Computed values

## bismuth titanate (C2/m, No. 12), under biaxial strain of +0.8% in the (001) plane
GGA-PBE results
cell parameter a: 5.593 Å
lattice parameter b: 5.492 Å
length of lattice vector c: 16.89 Å
ρ_calc: 7.542 g/cm3
average nearest-neighbor distance: 2.001 Å
d_min(O–first shell): 1.787 Å
lab value: unstrained Bi4Ti3O12 (phase not stated): density = 7.85 g/cm³ (298 K, orthorhombic crystals)

## NiCo2FeB4 (Pm, No. 6), ε_[010] = +2%, uniaxial
GGA-PBEsol results
cell parameter a: 3.884 Å
lattice parameter b: 3.109 Å
length of lattice vector c: 5.060 Å
ρ_calc: 7.494 g/cm3
average nearest-neighbor distance: 1.954 Å
d_min(Co–first shell): 2.022 Å

## Au2P3 (C2/m, No. 12), at p = 3 GPa
GGA-PBE results
cell parameter a: 5.862 Å
lattice parameter b: 14.49 Å
length of lattice vector c: 4.686 Å
ρ_calc: 8.581 g/cm3
average nearest-neighbor distance: 2.260 Å
d_min(Au–first shell): 2.343 Å
lab value: Au2P3 (C2/m): a = 5.863, b = 14.439, c = 4.674 Å (X-ray diffraction, on the paper's own axes)

## molybdenum(VI) oxide (Cmcm, No. 63), under biaxial strain of +3% in the (010) plane
rev-vdW-DF2 results
cell parameter a: 3.881 Å
lattice parameter b: 13.92 Å
length of lattice vector c: 3.860 Å
ρ_calc: 4.587 g/cm3
average nearest-neighbor distance: 1.824 Å
d_min(Mo–first shell): 1.678 Å
lab value: unstrained MoO3 (orthorhombic, Pnma): density = 4.69 g/cm³

## 8H-zinc sulphide (P6_3mc, No. 186), under biaxial strain of -2% in the (0001) plane
GGA-PBE results
cell parameter a: 3.769 Å
length of lattice vector c: 25.45 Å
ρ_calc: 4.134 g/cm3
average nearest-neighbor distance: 2.330 Å
d_min(Zn–first shell): 2.330 Å
longest Zn bond length in the first coordination shell: 2.351 Å
lab value: unstrained ZnS (8H, P63mc): a = 3.82, c = 24.96 Å; unstrained ZnS (phase not stated): density = 4.1 g/cm³

## Mn2CaBaO6 (P4/mmm, No. 123), under biaxial strain of +1% in the (001) plane
GGA-PBE results
remark: not the ground state
cell parameter a: 5.535 Å
length of lattice vector c: 3.809 Å
ρ_calc: 5.454 g/cm3
average nearest-neighbor distance: 2.089 Å
d_min(Ba–first shell): 2.768 Å
longest Ba bond length in the first coordination shell: 2.795 Å

## orthorhombic perovskite cadmium metastannate
r²SCAN results
cell parameter a: 5.615 Å
lattice parameter b: 7.922 Å
length of lattice vector c: 5.491 Å
ρ_calc: 7.591 g/cm3
average nearest-neighbor distance: 2.106 Å
lab value: a = 5.575, b = 7.871, c = 5.459 Å (powder, on the paper's own axes), density = 7.615 g/cm³ (perovskite type, X-ray cell volume)

## MnMgCsF6 (Imma, No. 74)
PBE+U results
cell parameter a: 7.253 Å
lattice parameter b: 7.754 Å
length of lattice vector c: 10.31 Å